Compound	Symmetry	System	observed	Functional	Result
Fe₅GeB₂	I4/mcm	(102) face	-	DFT (r2SCAN)	surface energy γ 2.06 J/m²
Ga₂SiTe	I4̄2d	(211) face	-	DFT (r2SCAN)	surface energy γ 0.72 J/m²
P₂TeSe₂	C2/m	-	-	r2SCAN+rVV10	calculated energy band gap 0.58 eV
Cu₅FeO₈	F4̄3m	-	-	r2SCAN+U+rVV10	mass density 5.95 g cm⁻³; decomposition energy ΔE_d (compound minus competing phases) 82 meV/atom
TcNi	P4/mmm	-	-	DFT (r2SCAN)	maximum atomic magnetic moment μ_max 0.45 Bohr magnetons; μ_0M_s 0.26 T; abs(P(E_F)) 39 %; FM stabilisation energy against the most favourable competing order 13 meV per magnetic atom
NiAs-type MnSe	P63/mmc	(11-24) surface	-	DFT (r2SCAN)	ionization energy 5.01 eV
TiVP	Pnma	-	-	DFT (r2SCAN)	compression modulus 197 GPa
BaNi8As4	I4/m	-	-	DFT (r2SCAN)	mass density 7.83 g cm⁻³; decomposition energy ΔE_d (compound minus competing phases) 18 meV/atom; cohesive energy (E_coh) 4.36 eV/atom; N(E_F) 0.63 per eV per atom
Sr(OH)Cl	P6₃mc	-	-	DFT (r2SCAN)	formation energy from the elements -2.35 eV/atom
Cs2TlYBr6	Fm-3m	-	-	r2SCAN+rVV10	shear elastic modulus 5 GPa; Young's modulus 15 GPa
BaLu₂O₄	Pnma	-	-	r2SCAN+rVV10	volume per atom 14.7 Å³ per atom
Fe₄AlGe	P3m1	-	-	DFT (r2SCAN)	magnetization M 1.57 μ_B/atom
D019 Ti₃In	-	(0001) face	-	DFT (r2SCAN)	E_vac − E_F 4.28 eV
Ag₂InGaTe₂Se₂	C2	-	-	hybrid DFT (HSE06)	calculated energy band gap 1.15 eV
MgP₄	P2₁/c	(100) face	-	DFT (r2SCAN)	ionization energy 4.20 eV
Cs₃Ag₃As₂	R3̄m	-	-	DFT (r2SCAN)	mass density 5.42 g cm⁻³; decomposition energy ΔE_d (compound minus competing phases) -54 meV/atom; cohesive energy (E_coh) 2.49 eV/atom
As₂TeSe₂	C2/m	-	-	r2SCAN+rVV10	mass density 5.55 g cm⁻³; decomposition energy ΔE_d (compound minus competing phases) 2 meV/atom; cohesive energy (E_coh) 2.90 eV/atom
CoZn	P4/mmm	-	-	DFT (r2SCAN)	magnetization M 0.00 μ_B/atom
CaAl2Si2-type BaMg₂As₂	-	-	-	the RPA on formation and cohesion (on r2SCAN's orbitals)	formation energy E_f at the RPA level -1.14 eV/atom; E_coh (RPA) 3.18 eV/atom
Bi₂TiO₅	Cmc2₁	-	-	r2SCAN+rVV10	formation energy from the elements -2.12 eV/atom
antipovite (Cu₅O₂(PO₄)₂)	-	-	-	r2SCAN+U	mass density 4.76 g cm⁻³
Na8As2Se	C2/m	(401) surface	-	r2SCAN+rVV10	surface energy γ 0.38 J/m²
delafossite CuCrO₂	-	-	volume 10.91 Å³/atom (diffraction)	r2SCAN+U+rVV10	volume per atom 10.8 Å³ per atom
Cs2LiSbCl6	Fm-3m	(110) surface	-	DFT (r2SCAN)	surface energy γ 0.17 J/m²